DFT results

Compound; Space group; System; Functional; Remark; Calculated E_g (direct) [eV]; observed
hexagonal ordered CaSe₀.₅Te₀.₅; P6̄m2; -; DFT-PBEsol; -; 1.790; -
InBr; -; freestanding sheet; WC; -; 2.238; -
tetragonal AlScLa₂O₆; P4/mmm; at 4.5 GPa; WC; -; 2.833; -
trigonal ScGe₂SbTe₅; P3m1; +2% biaxial strain in the (0001) plane; DFT-HSE06; doubtful: the step to a band edge, which was taken from another method's bands, may not hold here; 0.611; -
rhombohedral ordered CdS₀.₅Se₀.₅; R3̄m; -; r2SCAN+rVV10; -; 0.343; -
TlBr; F-43m; -; HSE06@PBE; -; 3.840; TlBr (Pm-3m): smallest direct gap 3.02 eV
TaBiV2O10; P4; -; DFT-PBE; -; 1.144; -
trigonal ordered Sc₀.₅Al₀.₅N; P3m1; -; DFT-PBE; -; 3.217; -
orthorhombic K₂SiO₃; Cmc2₁; -; DFT-r2SCAN; doubtful; 4.616; -
Na2Zn2SiSe; P4mm; -; HSE06@PBE; -; 1.068; -
trigonal Al₂LaYO₆; P3̄m1; on the lattice of YLuAl2O6; DFT-r2SCAN; -; 4.710; -
rhombohedral ordered CdSe₀.₂Te₀.₈; R3m; -3.6% biaxial strain in the (0001) plane; optB88-vdW; -; 0.277; unstrained CdSe0.2Te0.8 (alloy, F-43m): band gap 1.43 eV (photoluminescence)
orthorhombic ordered Hf₀.₂₅Zr₀.₇₅O₂; C222; +2.25% biaxial strain in the (001) plane, other dimensions held; DFT-PBE; -; 3.950; -
orthorhombic SnTiPb₂O₆; Pmm2; at 4 GPa; HSEsol; -; 3.550; -
monoclinic Nb₂YLaO₈; P2; +1.5% biaxial strain in the (100) plane; DFT-r2SCAN; -; 4.006; -
rhombohedral InSbSe₂Te; R3m; -1% biaxial strain in the (0001) plane; PBE+D3(BJ); doubtful: the gap is so narrow that the bands may be crossed or inverted; 0.243; -
cubic K₂S; Fm3̄m; -; GW (G₀W₀@PBE); -; 4.244; -
orthorhombic BC₂N; P222₁; -1.6% biaxial strain in the (010) plane; rev-vdW-DF2; -; 2.300; -
InNbO4; P-4m2; at 4 GPa; DFT-r2SCAN; -; 2.756; -
GeSiO4; C2/m; -; DFT-PBEsol; -; 2.956; -
cubic ordered Rb₀.₇₅Cs₀.₂₅Cl₀.₇₅I₀.₂₅; Pm3̄m; -1% uniaxial strain along [110]; DFT-PBE; -; 4.375; -
rhombohedral PdPtRb₄F₁₂; R3̄m; -0.8% biaxial strain in the (0001) plane; DFT-PBEsol; -; 1.492; -
Sb₂OTe₂; -; freestanding sheet, +0.75% biaxial strain in its plane; HSE06@PBE; -; 1.683; -
Ge2SiN4; Cc; -1.2% biaxial strain in the (001) plane; HSE06@PBE; -; 4.408; -
orthorhombic GeSi₂N₄; Imma; +2.4% uniaxial strain along [100]; revPBE; -; 1.899; -
h-ScN; P63/mmc; -; PBE0; -; 3.028; ScN (rock-salt, Fm-3m): smallest direct gap 2.1 eV
trigonal ordered CdS₀.₅Te₀.₅; P3m1; -; DFT-PBEsol; doubtful: the gap is so narrow that the bands may be crossed or inverted; 0.020; -
rhombohedral NbTaLiAgO₆; R3; -1% uniaxial strain along [0001]; PBE0@PBE; -; 5.030; -
orthorhombic ordered ZnS₀.₂₅Se₀.₅Te₀.₂₅; Pmm2; +1% uniaxial strain along [100]; DFT-PBEsol; -; 1.017; -
trigonal MgGeN₂; P3m1; -; PW91; -; 0.258; MgGeN2 (Pna21): band gap 4.28 eV (film, optical transmittance)
ordered W₀.₅Mo₀.₅Te₂; -; freestanding sheet; HSEsol; -; 1.613; -
trigonal Bi₂Mg₂Ca; P3̄m1; -; B3LYP; -; 1.720; -